{"formula": "LuScIn4S8", "sg": "C2/m", "case": "-2% biaxial strain in the (010) plane", "xc": "optB88-vdW", "density of states within about 0.4 eV of the Fermi energy [states/eV per atom]": 0.389}
{"formula": "orthorhombic Pd3InSn2", "sg": "Cmmm, no. 65", "xc": "HSE06 hybrid DFT", "density of states within about 0.4 eV of the Fermi energy [states/eV per atom]": 0.241}
{"formula": "tetragonal HfNb5Au2", "sg": "P-4m2, no. 115", "xc": "r2SCAN+rVV10", "density of states within about 0.4 eV of the Fermi energy [states/eV per atom]": 0.977, "Nb3Au–Hf3Au mixing energy (Pm-3n endmembers as reference) [meV per atom]": -16.48}
{"formula": "tetragonal La8AgAuAl2", "sg": "I4/mmm, no. 139", "case": "under +4.5% shear between [100] and [001]", "xc": "r2SCAN meta-GGA", "density of states within about 0.4 eV of the Fermi energy [states/eV per atom]": 0.966, "strain energy [meV per atom]": 5.055, "shear stress [GPa]": 1.179}
{"formula": "Y2MnV3Al4C2", "sg": "Fmmm", "xc": "r2SCAN+rVV10", "remark": "not the ground state", "density of states within about 0.4 eV of the Fermi energy [states/eV per atom]": 0.443, "spin polarization near EF [%]": -4.39, "maximum local spin moment [Bohr magnetons]": 2.663}
{"formula": "tetragonal ordered PtAl0.5Ga0.5Ge", "sg": "P-4m2, no. 115", "xc": "r2SCAN+SOC", "remark": "doubtful", "density of states within about 0.4 eV of the Fermi energy [states/eV per atom]": 0.342}
{"formula": "tetragonal CeMnSi", "sg": "P4/nmm, no. 129", "xc": "r2SCAN meta-GGA", "density of states within about 0.4 eV of the Fermi energy [states/eV per atom]": 1.679}
{"formula": "trigonal Ti3Mo2Ge3C8", "sg": "P3m1, no. 156", "case": "same cell size and shape as Ti3Mo2Si3C8", "xc": "HSE06 hybrid DFT", "density of states within about 0.4 eV of the Fermi energy [states/eV per atom]": 0.212}
{"formula": "tetragonal IrRhPt10", "sg": "I4/mmm, no. 139", "case": "(001) biaxial strain, ε = -1.5%", "xc": "GGA-PBEsol", "density of states within about 0.4 eV of the Fermi energy [states/eV per atom]": 1.448, "strain energy [meV per atom]": 7.620, "average in-plane stress (tensile positive) [GPa]": -5.683}
{"formula": "tetragonal Ti6Co4CuAg", "sg": "I4/mmm, no. 139", "xc": "rVV10", "density of states within about 0.4 eV of the Fermi energy [states/eV per atom]": 1.172, "spin polarization near EF [%]": 19.85, "maximum local spin moment [Bohr magnetons]": 0.806}
{"formula": "tetragonal ordered Ca4Sn0.5Ge0.5P", "sg": "I4/mmm, no. 139", "case": "3 GPa", "xc": "r2SCAN meta-GGA", "density of states within about 0.4 eV of the Fermi energy [states/eV per atom]": 0.346}
{"formula": "Ca2Ag3AuIn2", "sg": "P-4m2", "xc": "HSE06 hybrid DFT", "density of states within about 0.4 eV of the Fermi energy [states/eV per atom]": 0.347, "ω_max(Γ) of the simulation cell [cm-1]": 198.8, "CaAg2In–CaAu2In mixing energy (Fm-3m endmembers as reference) [meV per atom]": -4.617}
{"formula": "rhombohedral ordered TiNb0.5Ta1.5N3", "sg": "R3, no. 146", "xc": "r2SCAN meta-GGA", "density of states within about 0.4 eV of the Fermi energy [states/eV per atom]": 0.387}
{"formula": "orthorhombic Ru2IrZn6Pd3", "sg": "Cmmm, no. 65", "xc": "GGA-PBEsol", "density of states within about 0.4 eV of the Fermi energy [states/eV per atom]": 0.686, "ω_max(Γ) of the simulation cell [cm-1]": 241.8}
{"formula": "trigonal ordered ZrPtSe3.5Te0.5", "sg": "P3m1, no. 156", "xc": "DFT-LDA", "density of states within about 0.4 eV of the Fermi energy [states/eV per atom]": 0.263}
{"formula": "YCoIn2", "sg": "Cmcm", "xc": "HISS", "density of states within about 0.4 eV of the Fermi energy [states/eV per atom]": 0.499}
{"formula": "CoNi3Cu8", "sg": "P-3m1", "xc": "r2SCAN meta-GGA", "density of states within about 0.4 eV of the Fermi energy [states/eV per atom]": 0.560, "spin polarization near EF [%]": -36.90, "ω_max(Γ) of the simulation cell [cm-1]": 277.1, "maximum local spin moment [Bohr magnetons]": 2.010, "NiCu2–CoCu2 mixing energy (P-3m1 endmembers as reference) [meV per atom]": -0.329}
{"formula": "cubic SrCe3Hg4", "sg": "Im-3m, no. 229", "xc": "HISS", "density of states within about 0.4 eV of the Fermi energy [states/eV per atom]": 0.700, "spin polarization near EF [%]": 11.60, "maximum local spin moment [Bohr magnetons]": 1.034}
{"formula": "tetragonal TaFeNi2", "sg": "I4/mmm, no. 139", "xc": "r2SCAN meta-GGA", "density of states within about 0.4 eV of the Fermi energy [states/eV per atom]": 0.604, "spin polarization near EF [%]": -44.81, "ω_max(Γ) of the simulation cell [cm-1]": 268.0, "maximum local spin moment [Bohr magnetons]": 2.452}
{"formula": "9R-BaRuO3", "sg": "R-3m", "case": "+3.6% shear strain between [1-100] and [11-20]", "xc": "GGA-PBEsol", "density of states within about 0.4 eV of the Fermi energy [states/eV per atom]": 0.588, "strain energy [meV per atom]": 2.894, "shear stress [GPa]": 1.887}
{"formula": "monoclinic Ba2NiGe", "sg": "Cm, no. 8", "xc": "BEEF-vdW", "density of states within about 0.4 eV of the Fermi energy [states/eV per atom]": 0.836}
{"formula": "theta-MnN", "sg": "I4/mmm", "case": "-3% uniaxial strain along [110]", "xc": "r2SCAN meta-GGA", "density of states within about 0.4 eV of the Fermi energy [states/eV per atom]": 0.301, "ω_max(Γ) of the simulation cell [cm-1]": 555.2, "maximum local spin moment [Bohr magnetons]": 3.403, "strain energy [meV per atom]": 7.802, "uniaxial tensile stress (negative in compression) [GPa]": -10.38, "measured": "unstrained MnN (theta-MnN, tetragonally distorted NaCl type, I4/mmm): ordered moment 3.3 μB (for Mn, 300 K, neutron powder diffraction)"}
{"formula": "orthorhombic Ta2NbV3Mn6", "sg": "Cmmm, no. 65", "xc": "r2SCAN+SOC", "density of states within about 0.4 eV of the Fermi energy [states/eV per atom]": 0.356}
{"formula": "tetragonal ordered MnRu2Al1.5In1.5", "sg": "I4/mmm, no. 139", "xc": "r2SCAN meta-GGA", "density of states within about 0.4 eV of the Fermi energy [states/eV per atom]": 0.445, "spin polarization near EF [%]": -28.88, "maximum local spin moment [Bohr magnetons]": 3.651}